Calculated properties

* AlB2-type hafnium diboride: r²SCAN average volume per atom 9.9 Å³/atom [measured: volume = 9.90 Å³/atom (diffraction)]